r2SCAN+D3(BJ) gives Bi2Sb2S2Te3Se in Cm a density of 6.582 g/cm³, a mean distance to the nearest neighbour of 2.808 Å, a lattice constant a of 20.02 Å, a lattice constant b of 4.182 Å, a lattice constant c of 7.212 Å and a β of the conventional cell of 97.07 °.

PET-OMat-S (machine-learned potential) gives Cl4GeNa2 in Cmmm an energy of formation of -1.54 eV/atom.

PET-OMAD-S (machine-learned potential) gives HfSnGe2O8 in Cmmm (remark: without LO-TO splitting) a top optical phonon of 788 cm-1.

MS-B86bl predicts that BaIn2 in P6/mmm has a volume of 36.7 Å³/atom.

PET-MAD-S 1.6 (machine-learned potential) predicts that HgPb2S5Sn2 in Cm has an energy of formation of -0.50 eV/atom.

PET-OMat-S (machine-learned potential) predicts that Br2I4NaRb2Rh in C2/m (1 GPa) has a volume of 36.4 Å³/atom.

PBEsol gives ordered Sn0.25Si0.75 in P-3m1 (6 GPa) a volume of 21.7 Å³/atom.

LDA gives Cr3Si in Fm-3m (uniaxially strained by +1.6% along [001]) a density of states within about 0.2 eV of the Fermi level of 0.961 states/eV per atom, a mean Fermi velocity of 2.942 10⁵ m/s and a largest spin moment on one atom of 0.000 μB.

optB88-vdW gives Sc3Ti3In2 in Amm2 a net moment of 0.27 μB/atom.

r2SCAN predicts that CaS2 in I4/mcm has a density of 2.752 g/cm³, a mean distance to the nearest neighbour of 2.385 Å, a lattice constant a of 5.913 Å, a lattice constant c of 7.194 Å and a mean distance from the Ca site to its 8 nearest neighbours of 2.947 Å.

HSE06 predicts that chalcopyrite AgInSe2 in I-42d has an energy of formation of -0.55 eV/atom. In experiments on it, the formation enthalpy is -241.8 kJ/mol.

WC predicts that Ba6Sr2CaZn3 in Cmm2 (remark: doubtful: it includes the strain energy of another functional's geometry) has an energy of mixing from Ba2SrZn and Ba2CaZn in the P4mm structure of 1.374 meV/atom.

r2SCAN50 predicts that CaCdCs2P2 in P-4m2 has a calculated band gap of 3.78 eV.

PET-OMat-S (machine-learned potential) gives Co2RuV in P4/mmm a volume of 11.8 Å³/atom.

r2SCAN+SOC predicts that BeTe2Zn in Pmn2_1 has a volume of 25.5 Å³/atom.

PBEsol gives HfTiGa2Sb2 in Imma a volume of 19.7 Å³/atom.

r2SCAN gives LiBSe2 in I-42d a calculated band gap of 2.43 eV.

PBEsol gives BaWS4 in I41/a a hole mass (harmonic mean over directions) of 1.228 m_e.

r2SCAN predicts that rutile HfO2 in P42/mnm (+2% biaxial strain in the (001) plane) has a volume of 12.7 Å³/atom. Experimentally, unstrained HfO2 (P21/c) has a volume of 11.53 Å³/atom (diffraction).

PBEsol predicts that Pb6S5Te in C2/m (remark: without LO-TO splitting) has a top optical phonon of 211 cm-1.

mBEEF gives RbSrIrH6 in F-43m a mean electron mass of 0.71 m_e.

r2SCAN predicts that LuO3Y in Pnma has a volume of 13.5 Å³/atom.

HSE06+D3(BJ) predicts that S2SnTe2Zr in Cm has a lowest optical phonon at the zone centre (negative if imaginary) of 40.21 cm⁻¹.

BEEF-vdW predicts that Br4Cs2O2Os in C2/m has a hole mass (harmonic mean over directions) of 3.206 m_e.

BEEF-vdW predicts that Ba9Te2Se in C2/m has a calculated band gap of 0.00 eV.

PET-MAD-S 1.6 (machine-learned potential) predicts that AgI3 in R-3m has a volume of 40.0 Å³/atom.

HSE06 predicts that AsBaF in Cmcm (remark: doubtful) has a density of states within about 0.2 eV of the Fermi level of 0.157 states/eV per atom.

RPA@r2SCAN gives CsAlSi in P-6m2 an energy of formation of -0.10 eV/atom.

PBEsol gives S2Si in Pna2_1 (remark: without LO-TO splitting) a top optical phonon of 562 cm-1. In experiments on S2Si (bulk chain structure of edge-sharing tetrahedra, Ibam), the highest zone-centre phonon is 630 cm⁻¹ (Raman).

r2SCAN gives Ag2BaS4V in I222 a net moment of 0.13 μB/atom.

LDA (VWN) gives Sr2Cu in I4/mcm (on the lattice of Sr2Au) a calculated band gap of 0.00 eV.

PET-OMAD-S (machine-learned potential) gives Cr3Si-type Nb3Si ((001) plane strained biaxially by +2%) a volume of 16.6 Å³/atom. When unstrained Nb3Si (Pm-3m) is measured, the volume is 18.79 Å³/atom (diffraction).